PBE+U predicts that Eu12Co6In (Im-3) has a maximum spin magnetic moment on a single atom of 6.840 μB.
GGA-PBEsol predicts that NbTaC2 (P4/mmm) has a compression modulus of 333 GPa.
HSE06@PBE predicts that inverse spinel MgGa2O4 (Imma) (under uniaxial strain of +2.25% in the [001] direction) has a calculated minimum direct energy gap of 4.311 eV.
PBEsol+U gives BaZnOS (Cmcm) (under uniaxial strain of -2% in the [100] direction) a calculated minimum direct energy gap of 2.545 eV.
GGA-PBEsol predicts that Mn6O (P-31m) (under uniaxial strain of +1.5% in the [0001] direction) has a unit-cell parameter a of 4.472 Å, a c-axis lattice parameter of 3.982 Å, a ρ_calc of 8.322 g/cc, a mean nearest-neighbor separation of 1.919 Å, a shortest O–neighbor distance in the first coordination shell of 1.919 Å and a distance from O to its farthest first-shell neighbor of 1.919 Å.
PW91 predicts that Pd2GeSi (Pmn21) has an E_f of -0.44 eV per atom.
GGA-PBE predicts that HfMo3N4 (P-3m1) has a cell volume per atom of 10.5 A^3/atom.
LDA predicts that SnS2 (Fd-3m) has an E_f of -0.51 eV per atom. When SnS2 (P-3m1) is measured, the formation enthalpy is -150 kJ/mol (298 K, thermochemical tables).
LDA gives GaFeO3 (R-3) (under uniaxial strain of -4.5% in the [1-100] direction) a calculated minimum direct energy gap of 0.837 eV. In experiments on GaFeO3 (rhombohedral, R3c), the band gap is 2.26 eV (film, nanostructure, UV-vis absorption).
LAK gives PdTe2 (Pa-3) (remark: doubtful: it includes the strain energy of another functional's geometry) an E_f of -0.19 eV per atom. Experiment gives PdTe2 (P-3m1) a formation enthalpy of -75.75 kJ/mol (298.15 K, solution calorimetry).
GGA-PBEsol gives Li16Ta2P8O (R-3) a hole conductivity effective mass (directional harmonic mean) of 1.147 m_0.
MACE-MPA-0 (machine-learned potential) gives θ-CuGa2 (P4/mmm) (-2.25% biaxial strain in the (001) plane) a cell volume per atom of 15.4 A^3/atom. When unstrained CuGa2 (P4/mmm) is measured, the volume is 15.59 Å³/atom (diffraction).